Calculated properties

crystal; symmetry; system; experiment; method; remark; result
CuRh2Se4; Fd-3m; +0.5% biaxial strain in the (110) plane; -; CHGNet 0.3.0 (machine-learned potential); -; mean atomic volume 20.1 Å³/atom
ordered Zr0.25Ti1.75N; Cm; under biaxial strain of -2% in the (001) plane; -; PBEsol; -; "N(E) within ~0.4 eV of E_F 0.517 states/eV per atom; E_strain 10.26 meV per atom; mean in-plane stress σ_∥ (positive = tensile) -6.495 GPa"
In2AlGaN4; P3m1; +1.6% uniaxial strain along [11-20]; -; PBE; doubtful: it includes the strain energy of another functional's geometry; E_strain -0.576 meV per atom
BaReO3; P63/mmc; -; -; rSCAN; -; density of states at the Fermi energy 0.146 states/eV per atom
Y6ScInN8; C2/m; -; -; PBE; -; electron effective mass 0.27 m_0
HCoSe2; Cmcm; -; -; TPSS; -; N(E) within ~0.2 eV of E_F 0.318 states/eV per atom
PbHfO3; Amm2; under biaxial strain of -1.2% in the (100) plane; -; r²SCAN; -; "hole effective mass m_h* harmonically averaged over directions 0.589 m_0; E_strain 4.285 meV per atom; mean in-plane stress σ_∥ (positive = tensile) -3.948 GPa"
SnSSe; -; ultrathin sheet; -; PBE; -; calculated smallest valence-to-conduction band gap at the same k-point 0.556 eV
AgNiCu2; P4mm; -; -; EAM (force field); without LO-TO splitting; highest-frequency Γ mode without LO–TO splitting 246 1/cm
BaCdSbF; P4/nmm; -; -; LDA; -; formation energy from the elements -1.93 eV/atom
Ga2PAs; R3m; on the lattice of In2PAs; -; PBE; -; lowest zone-center optical phonon frequency (negative if imaginary) 73.27 1/cm
ordered Si0.5Ge0.5O2; I-4m2; -; -; PBE; -; "crystal density 4.632 g/cm³; nearest-neighbor distance averaged over all atoms 1.809 Å; cell parameter a 3.637 Å; unit-cell parameter c 8.928 Å; average distance from the Si site to its 6 nearest neighbors 1.817 Å"
Na4IrO4; I4/m; uniaxial strain ∥ [110]: -3.6%; -; PBE; -; "largest on-site spin moment 1.617 μB; E_strain 4.496 meV per atom; applied uniaxial stress (σ > 0 for tension) -2.931 GPa"
Co3Pt2Si10; I4/mmm; -1.5% biaxial strain in the (100) plane; -; r²SCAN; -; mean atomic volume 13.5 Å³/atom
Al3SbP2; Cc; -; -; LDA; doubtful; electron effective mass 0.32 m_0
CsCl-type AlNi; -; keeping the AlCu lattice; -; PBEsol; -; "N(E) within ~0.2 eV of E_F 0.452 states/eV per atom; Fermi velocity averaged over the Fermi surface 6.998 10⁵ m/s; largest on-site spin moment 0.000 μB"
Sn2PtSe6; P-3m1; uniaxial strain ∥ [11-20]: +1.2%; -; PBE+D3(BJ); -; "cell parameter a 3.821 Å; unit-cell parameter c 16.58 Å; crystal density 7.124 g/cm³; nearest-neighbor distance averaged over all atoms 2.659 Å; shortest Sn–X distance (X in the first shell) 2.719 Å; d_max from Sn to its first coordination shell 2.735 Å"
Mn2Fe2PtNi5; P4mm; -; -; PBEsol; -; "N(E) within ~0.2 eV of E_F 1.008 states/eV per atom; spin polarisation in the vicinity of the Fermi level -44.33 %; largest on-site spin moment 3.363 μB"
Cu4InBi; P-6m2; at p = 4 GPa; -; PBE; -; mean atomic volume 16.5 Å³/atom
ordered MoS1.25Se0.75; Cm; -; -; PBE+D3(BJ); -; "cell parameter a 25.25 Å; length of lattice vector b 3.196 Å; unit-cell parameter c 5.533 Å; crystal density 5.955 g/cm³; nearest-neighbor distance averaged over all atoms 2.431 Å; conventional unit-cell parameter β 102.6 deg"
MgZnO2; P3m1; -; MgZnO2 (alloy, P63mc): band gap = 4.5 eV (film); GW (G₀W₀@PBE); -; calculated energy gap 3.45 eV
WMoSe2Te2; P3m1; under biaxial strain of -1% in the (0001) plane; -; optB88-vdW; -; mean atomic volume 23.6 Å³/atom
t-ZrO2; -; -; volume = 11.13 Å³/atom (diffraction); PBE; -; mean atomic volume 11.6 Å³/atom
Mg2Pb; P-3m1; -; -; PBEsol; -; N(E) within ~0.2 eV of E_F 0.344 states/eV per atom
Sn2Ge2SSe3; Pm; -3% biaxial strain in the (001) plane; -; r2SCAN+rVV10; -; mean atomic volume 23.8 Å³/atom
CsMoIn2F6; Fm-3m; -; -; r²SCAN; -; mean atomic volume 21.8 Å³/atom
Sr2HfSnO6; I4/m; -; -; PBE; -; calculated energy gap 3.86 eV
defect chalcopyrite HgGa2S4; -; uniaxial strain ∥ [001]: -1%; -; PBE+D3(BJ); -; hole effective mass m_h* harmonically averaged over directions 0.400 m_0
Ga3PAs2; P3m1; -; -; GFN1-xTB (tight binding); -; "G_H 31.12 GPa; modulus of elasticity (Hill average) 79.74 GPa; c11 107.3 GPa; c12 42.72 GPa; c13 33.32 GPa; c33 113.5 GPa"
KNaFe4As4; Cmmm; non-spin-polarized; -; PBEsol; -; N(E) within ~0.2 eV of E_F 1.067 states/eV per atom
PtS2; P-3m1; +1.6% biaxial strain in the (0001) plane, other dimensions held; -; LDA; -; "E_strain 7.879 meV per atom; mean in-plane stress σ_∥ (positive = tensile) 4.984 GPa"
TiVO4; I-4m2; started as Pmn21; -; LDA; -; largest on-site spin moment 0.777 μB